Simulation summary

- WMn [Cmmm]: DFT (r2SCAN) net magnetization 1.03 μB per atom
- CrFeO3 [R32]: DFT (r2SCAN) net magnetization 0.00 μB per atom
- V3Sb2Se3 [P-62m]: AM05 net magnetization 0.43 μB per atom
- Fe3Ni [Pm-3m], at the lattice parameters of Fe3Pt: DFT (PBE) net magnetization 2.17 μB per atom
- Co2IrNiAs2 [P-62m], +1% biaxial strain in the (0001) plane: DFT (PBE) net magnetization 0.16 μB per atom
- Ag2NiF5 [C2/c]: PBE+U net magnetization 0.00 μB per atom
- NaMnP [P4/nmm], (100) biaxial strain, ε = -1.5%: DFT (PBE) net magnetization 0.43 μB per atom
- PbCaFeNbO6 [F-43m]: LAK (remark: not the ground state) net magnetization 0.50 μB per atom
- K3V2SbO6 [C2/m]: PBE+U net magnetization 0.00 μB per atom
- LaBiFe2O6 [R3], (0001) biaxial strain, ε = -1.6%: DFT (r2SCAN) net magnetization 1.00 μB per atom
- FeB [Pnma], ferromagnetic configuration: DFT (PBEsol) net magnetization 0.55 μB per atom [measured: FeB (FeB type, Pnma): saturation moment per atom 0.56 μB (bulk magnetic measurements)]
- BaMnPbSb [Imm2], at the lattice parameters of BaMnPbBi: DFT (PBE) net magnetization 0.01 μB per atom
- Co3Ag3Sn2 [R3m]: DFT (LDA) net magnetization 0.37 μB per atom
- BaBi2Cr2O7 [C2]: DFT (r2SCAN) net magnetization 0.00 μB per atom
- Co3Ir [P4/mmm], on the lattice of Co3Cu: vdW-DF-cx net magnetization 0.92 μB per atom
- perovskite GdScO3: DFT (r2SCAN) net magnetization 1.40 μB per atom
- Co2Ni3Cu3 [P4mm], (110) biaxial strain, ε = -1%: DFT (PBEsol) (remark: doubtful) net magnetization 0.58 μB per atom
- RhCo4Ni2 [R3m], biaxially strained by +3% in the (0001) plane, cell otherwise fixed: DFT (PBE) net magnetization 1.28 μB per atom
- NaFeO2 [C2/m], (001) biaxial strain, ε = +1%: DFT (PBEsol) net magnetization 0.00 μB per atom [measured: unstrained NaFeO2 (R-3m): saturation moment per atom 1.25 μB (in a saturating field, pulsed-field magnetization to 25 T)]
- Ca4Ni4Ge3 [Cmcm]: DFT (PBE) net magnetization 0.00 μB per atom
- BiMnO3 [P4mm]: DFT (LDA) net magnetization 0.79 μB per atom [measured: BiMnO3 (perovskite): saturation moment per atom 0.72 μB]
- Fe2PtNi2 [R-3m], at the lattice parameters of Fe2CoNi2: DFT (PBEsol) net magnetization 1.29 μB per atom
- Y3BiMn4O14 [R-3m]: DFT (r2SCAN) net magnetization 0.55 μB per atom
- CuSnO2 [Imma]: DFT (PBE) (remark: not the ground state) net magnetization 0.18 μB per atom